Calculated properties

At the DFT (r2SCAN) level, Ba3SrTi2Re2O12 (space group Pn-3m) shows a mean atomic volume of 12.8 Å^3/atom.
According to DFT (r2SCAN), Co3Ge (space group P6_3/mmc) has a mean atomic volume of 11.3 Å^3/atom.
At the r2SCAN+rVV10 level, NiFeAl2S5 (space group C2/m) shows a mean atomic volume of 16.8 Å^3/atom.
At the r2SCAN+rVV10 level, rhombohedral Sb2Te3 (space group R-3m) shows a mean atomic volume of 32.8 Å^3/atom. When it is measured, the volume is 31.97 Å³/atom (302 K, diffraction).
At the DFT (r2SCAN) level, Co8NiPd (space group P4/m) shows a mean atomic volume of 11.4 Å^3/atom.
At the r2SCAN+rVV10 level, delafossite LaCuO2 (space group R-3m) shows a mean atomic volume of 17.9 Å^3/atom. In experiments on it, the volume is 18.10 Å³/atom (diffraction).
At the DFT (r2SCAN) level, LuSbO4 (space group P2_1/c) (non-spin-polarized) shows a mean atomic volume of 12.1 Å^3/atom.
At the DFT (r2SCAN) level, Ti2Ru2Si (space group R-3m) shows a mean atomic volume of 14.0 Å^3/atom.
At the r2SCAN+rVV10 level, AgBi2GaO5 (space group P-1) shows a mean atomic volume of 14.9 Å^3/atom.
At the DFT (r2SCAN) level, GaNbWO6 (space group Cmmm) (non-spin-polarized) shows a mean atomic volume of 10.9 Å^3/atom.
According to DFT-PBEsol, MgZnAlNbO6 (space group R3) has a mean atomic volume of 10.1 Å^3/atom.
At the r2SCAN+rVV10 level, SnNbO3 (space group R3m) shows a mean atomic volume of 13.5 Å^3/atom.